DFT results

With DFT-PBE, we obtain for Nb2NaKO6 (R3m) a density ρ of 4.371 g/cc, a mean NN distance of 2.048 Å, an a-axis length of 5.681 Å, a cell parameter along the c axis of 14.02 Å and an average K-site bond length (6 nearest neighbors) of 2.801 Å. As measured, K0.5Na0.5NbO3 (alloy, Amm2) has a density of 4.46 g/cm³ (hot-pressed, dense ceramic).

Calculations on Ta3SiC4 (P-43m) (+1% uniaxial strain along [001]) with DFT-r2SCAN yield a density ρ of 9.723 g/cc, a mean NN distance of 1.986 Å, a shortest Ta–neighbor distance in the first coordination shell of 2.092 Å, a first-shell Ta bond distance (max.) of 2.093 Å and an average Poisson strain of -0.362 %.

Calculations on antiperovskite Sc3BIn (Pm-3m) with DFT-PBE yield a density ρ of 4.197 g/cc, a mean NN distance of 2.538 Å, an a-axis length of 4.688 Å and an average In-site bond length (12 nearest neighbors) of 3.315 Å. In experiments on it, a = 4.56 Å (diffraction).

With DFT-PBEsol, we obtain for ZrV4N5 (R-3m) a density ρ of 6.674 g/cc, a mean NN distance of 2.061 Å, an a-axis length of 2.960 Å, a cell parameter along the c axis of 35.90 Å and an average V-site bond length (6 nearest neighbors) of 2.055 Å.

With rev-vdW-DF2, we obtain for LuSBr (Pmmn) a density ρ of 5.742 g/cc, a mean NN distance of 2.690 Å, an a-axis length of 3.931 Å, a cell length b of 5.270 Å, a cell parameter along the c axis of 8.010 Å and an average Lu-site bond length (6 nearest neighbors) of 2.698 Å. In experiments on LuSBr (Pmmn), the density is 5.67 g/cm³ (FeOCl type, X-ray density).

With DFT-PBEsol, we obtain for VTaSe5 (P2/m) a density ρ of 5.526 g/cc, a mean NN distance of 2.427 Å, an a-axis length of 4.939 Å, a cell length b of 4.854 Å, a cell parameter along the c axis of 15.71 Å and a ∠(a, c) of the conventional cell of 90.04 °.

Calculations on LiHTa2O6 (R3) with DFT-PBE yield a density ρ of 7.827 g/cc, a mean NN distance of 1.774 Å, an a-axis length of 4.900 Å, a cell parameter along the c axis of 14.26 Å and a mean radius of the first coordination shell around the tantalum site of 1.970 Å.

Calculations on MoTaO4 (Cmmm) with DFT-PBE yield a density ρ of 7.841 g/cc, a mean NN distance of 2.029 Å, an a-axis length of 6.738 Å, a cell length b of 6.828 Å, a cell parameter along the c axis of 3.138 Å and an average Mo-site bond length (6 nearest neighbors) of 2.089 Å.